Computed values

- Ru2RhNiAl4 (P4mm): HISS+SOC (remark: doubtful) electronic density of states near the Fermi level (within about 0.2 eV) 0.207 states/eV per atom
- La2ScAlO6 (P-6m2): HSEsol calculated minimum direct band gap 2.891 eV
- Be2HgSSe2 (Cmc21): r2SCAN atomic volume 19.5 Å³/atom
- AgBr12Sb2 (P-1): rVV10 atomic volume 30.7 Å³/atom
- In3Pd4 (R-3): PET-OMAD-S (machine-learned potential) isotropic shear modulus μ (Hill approximation) 21.60 GPa, isotropic Young's modulus in the Voigt–Reuss–Hill (VRH) scheme 61.33 GPa, C11 182.7 GPa, C12 100.2 GPa, C13 90.94 GPa, C33 218.5 GPa
- MnCo2Ni (P4/mmm): LDA (remark: not the ground state; doubtful) electronic density of states near the Fermi level (within about 0.2 eV) 1.605 states/eV per atom, mean magnitude of the group velocity on the Fermi surface 2.681 10⁵ m/s, isotropic shear modulus μ (Hill approximation) 162.2 GPa, isotropic Young's modulus in the Voigt–Reuss–Hill (VRH) scheme 413.1 GPa, C11 583.0 GPa, C12 96.60 GPa
- Ta3Nb2Ni (Cmmm): PBEsol calculated band gap 0.00 eV
- C4TaW2Zr (C2/m): MACE-MPA-0 (machine-learned potential) lowest ω_opt(Γ) (< 0 if imaginary) 57.52 cm⁻¹
- V2W5 (C2/m): LDA electronic density of states near the Fermi level (within about 0.2 eV) 0.449 states/eV per atom
- MnPd5As (P4/mmm), -2% biaxial strain in the (001) plane: v2-sregTM (remark: not the ground state) net spin moment 0.00 μB per atom
- monoclinic nickel tungstate: PBEsol atomic volume 10.4 Å³/atom; vs lab value: volume = 10.65 Å³/atom (diffraction)
- Br3RbYb (Pm-3m): MACE-MPA-0 (machine-learned potential) atomic volume 37.4 Å³/atom
- Fe5Si (P4/mmm): HSE06 ΔH_f -0.07 eV per atom
- AuFe2Ni4Pd (P4/mmm): LDA lowest ω_opt(Γ) (< 0 if imaginary) 113.2 cm⁻¹
- Al2BaO8Zr2 (P-3): PBEsol C13 53.62 GPa, C33 93.28 GPa, C44 19.07 GPa, Voigt-Reuss-Hill Poisson ratio ν_VRH 0.357, v_L (polycrystal) 5.281 km/s, transverse sound velocity v_t of the polycrystalline aggregate 2.488 km/s
- AlRu9 (P-6m2), (11-20) biaxial strain, ε = -1.5%: r2SCAN lattice strain perpendicular to the (11-20) planes 1.091 %
- Ti2Co3Cu (R-3m): LAK net spin moment 0.81 μB per atom
- B3GaN2P2, two-dimensional structure, -2% in-plane uniaxial strain perpendicular to the shortest lattice vector: PBEsol CBM depth below vacuum 3.70 eV
- CaMg5Se6 (C2/m): PET-MAD-S 1.6 (machine-learned potential) ΔH_f -1.60 eV per atom
- Sr2CoGe (R3m), +2% uniaxial strain along [0001]: r2SCAN+rVV10 (remark: doubtful) mean magnitude of the group velocity on the Fermi surface 3.057 10⁵ m/s
- Nb5Pb (Cmmm): PBEsol bulk modulus B_0 169 GPa
- BClH5N (Cmc21): r2SCAN+rVV10 median optical transition energy 11.18 eV
- Hf2O8SiTi (P2/m), 9 GPa: r2SCAN longest Hf bond length in the first coordination shell 2.072 Å, volume change -3.320 %
- C16H4F10N4 (P-1): HSE06+D3(BJ) calculated band gap 3.36 eV
- LaZn2GaAl (Imm2), +1% biaxial strain in the (001) plane: r2SCAN atomic volume 19.8 Å³/atom
- InSiTe3, two-dimensional structure, -3% in-plane biaxial strain: PBEsol CBM depth below vacuum 4.18 eV
- Ti7Mo (P4/mmm): SevenNet-0 (machine-learned potential) (remark: doubtful: it relaxed to a cell whose proportions differ from the given one's by over 8%; without LO-TO splitting) highest phonon wavenumber at q = 0 (without LO–TO splitting) 188 cm⁻¹
- BiSc5Se6Te3 (P3m1): HSE06+D3 mass per unit volume 5.199 g/cc, average nearest-neighbour interatomic distance 2.726 Å, cell length a 4.013 Å, cell length c 29.55 Å, Sc-site bond length averaged over the 6 nearest neighbours 2.828 Å
- Al5N2Sb3 (Cm), at the lattice parameters of Ga5N2Sb3: PBEsol electronic density of states near the Fermi level (within about 0.2 eV) 0.159 states/eV per atom
- AlCoFe6 (P4/mmm): EAM (force field) isotropic shear modulus μ (Hill approximation) 75.52 GPa, isotropic Young's modulus in the Voigt–Reuss–Hill (VRH) scheme 196.6 GPa, C11 292.5 GPa, C12 74.52 GPa, C13 133.8 GPa, C33 215.6 GPa
- Zr2Mo3WO16 (P1), +1% biaxial strain in the (001) plane: HSEsol calculated minimum direct band gap 4.421 eV
- Ga5InP6 (Pmm2): r2SCAN hole conductivity effective mass (directional harmonic mean) 0.271 m0